Computed values

Compound	Space group	Case	Functional	Remark	Result	experimental value
orthorhombic In4PtSr	Cmcm	-	WC	-	electronic density of states near the Fermi level (within about 0.4 eV) 0.380 states/eV per atom	-
cubic Sc2Ge2O7	Fd-3m	-	SevenNet-l3i5 (machine-learned potential)	-	enthalpy of formation -2.51 eV per atom	-
tetragonal Ti3Sr2BaO9	P4/mmm	-	PBE0	-	theoretical largest gap near E_F 3.975 eV; theoretical highest occupied to lowest unoccupied eigenvalue gap 3.975 eV	-
orthorhombic Ni2CoMoSi5	Imm2	(010) face, thickness t = 5.7 Å	optPBE-vdW	-	electronic density of states near the Fermi level (within about 0.2 eV) 0.486 states/eV per atom	-
monoclinic Sn2Cu9Sb	C2/m	silver dopant on a copper site (AgCu) (site 1 of 4), sublattice concentration 1/36	DFT-r2SCAN	-	electronic density of states near the Fermi level (within about 0.4 eV) 0.270 states/eV per atom	-
orthorhombic Ru5V3	Pbam	(100) face, thickness t = 10.4 Å	DFT-r2SCAN	-	surface energy 3.19 J/m²	-
tetragonal Ga2Mg	I4/mmm	(110) face, thickness t = 10.7 Å	PBEsol+D3(BJ)	-	electronic density of states near the Fermi level (within about 0.2 eV) 0.436 states/eV per atom	-
orthorhombic Ga6Ir2CeLa	Amm2	-	rMS-RPBEl	-	electronic density of states near the Fermi level (within about 0.4 eV) 1.092 states/eV per atom; E_mix (ref. CeIrGa3 and LaIrGa3, both I4mm) 5.092 meV/atom	-
cubic ZnCu2Zr	Fm-3m	(110) face, thickness t = 4.3 Å	DFT-HSE06	doubtful: it includes the strain energy of another functional's geometry	surface energy 1.54 J/m²	-
rhombohedral Sb2Se2Te	R3m	zinc dopant on an antimony site (ZnSb) (next to 3 Se and 3 Te), sublattice concentration 1/14	HSE06+D3(BJ)	-	theoretical largest gap near E_F 0.524 eV; theoretical highest occupied to lowest unoccupied eigenvalue gap 0.000 eV	-
rhombohedral SnCaNa2Br6	R3	neutral hydrogen at an interstitial site (H_i), periodic cell with 30 atoms	SCAN+rVV10	-	total spin magnetic moment of the cell 1 μ_B; highest spin magnetic moment among all atomic sites 0.282 μ_B	-
monoclinic PbInBa2P	P2_1/m	(010) face, thickness t = 7.1 Å	r2SCAN+SOC	doubtful: it includes the strain energy of another functional's geometry	surface energy 0.63 J/m²	-
monoclinic Cu5Sb	C2/m	-	SevenNet-0 (machine-learned potential)	-	bulk modulus K 124 GPa	-
rhombohedral CoTiSi4	R-3m	(11-20) face, thickness t = 3.6 Å	PBEsol+DMFT	-	largest local d moment surviving at long times in the paramagnet 0.269 μ_B; largest instantaneous d-shell magnetic moment 1.658 μ_B; quasi-particle mass in units of the bare band mass 1.226	-
gamma-InSe	R3m	2D sheet, 2-layer	r2SCAN+rVV10	-	E_vac − E_CBM 4.46 eV	InSe (layered, R3m): electron affinity = 4.45 eV (few layers)
rock-salt ZrN	-	antimony dopant on a zirconium site (SbZr), sublattice concentration 1/16	MS1	-	electronic density of states near the Fermi level (within about 0.4 eV) 0.304 states/eV per atom	-
hexagonal Zn3YMg3	P6_3/m	(0001) face, thickness t = 11.4 Å	PET-OMat-S (machine-learned potential)	-	surface energy 0.86 J/m²	-
trigonal Pt3NiO8	P-3m1	-	DFT-r2SCAN	doubtful: it includes the strain energy of another functional's geometry	enthalpy of formation -0.64 eV per atom	-
cubic TlHgYMg	F-43m	neutral vacant magnesium site (VMg), periodic cell with 32 atoms	DFT-r2SCAN	-	average outward movement of the atoms coordinating the defect site -0.108 angstrom; maximum host-atom displacement Δr_max 0.124 angstrom	-
triclinic Bi2MnS4	P-1	iron dopant on a manganese site (FeMn) (site 2 of 2), sublattice concentration 1/4	DFT-r2SCAN	not the ground state	total spin magnetic moment of the cell 19 μ_B; highest spin magnetic moment among all atomic sites 4.467 μ_B	-
SbSe2	P-3m1	sheet, 2 layers	HSE06+D3(BJ)	-	theoretical E_gap 0.00 eV	-
hexagonal GaV4GeC2	P-6m2	-	DFT-r2SCAN	-	enthalpy of formation -0.59 eV per atom	-
orthorhombic MoV2Si	Ama2	-	DFT-PBEsol	-	average volume per atom 13.1 Å^3/atom	-
Nb3V	Fm-3m	-	PET-MAD-S 1.6 (machine-learned potential)	without LO-TO splitting	ω_max(Γ) 208 cm^-1	-
trigonal Ga3N2P	P3m1	silicon dopant on a gallium site (SiGa) (next to 1 N), sublattice concentration 1/12	BEEF-vdW	doubtful: it includes the strain energy of another functional's geometry	energy of substitution -0.28 eV	-
tetragonal AgPtSr4	P4/mmm	neutral vacant strontium site (VSr), periodic cell with 24 atoms	DFT-PBEsol	-	electronic density of states near the Fermi level (within about 0.4 eV) 0.526 states/eV per atom	-
monoclinic YC2	C2/m	nitrogen dopant on a carbon site (NC) (next to 1 C), sublattice concentration 1/16	HSE12	-	electronic density of states near the Fermi level (within about 0.4 eV) 0.102 states/eV per atom	-
tetragonal Rh2TiSi	I4/mmm	neutral vacant silicon site (VSi), 32-atom supercell, referenced to the pure elements	r2SCAN+rVV10	-	formation energy E_f 2.19 eV	-
monoclinic SnNb2Hf	P2_1/m	(100) face, thickness t = 8.5 Å	r2SCAN+SOC	doubtful: it includes the strain energy of another functional's geometry	surface energy 2.16 J/m²	-
tetragonal Ag2CaGe2	I4/mmm	(100) face, thickness t = 4.3 Å	DFT-r2SCAN	doubtful	electronic density of states near the Fermi level (within about 0.2 eV) 0.602 states/eV per atom	-
MnSO4	Cmcm	-	BLYP+U	-	magnetic moment per atom 0.83 Bohr magnetons per atom	-
MgY2Se3	I4/mmm	-	PET-OMat-S (machine-learned potential)	-	Voigt–Reuss–Hill shear modulus 39.45 GPa; VRH-averaged elastic modulus E 99.20 GPa; elastic constant C11 120.8 GPa; elastic constant C12 67.63 GPa; elastic constant C13 27.11 GPa; elastic constant C33 130.7 GPa	-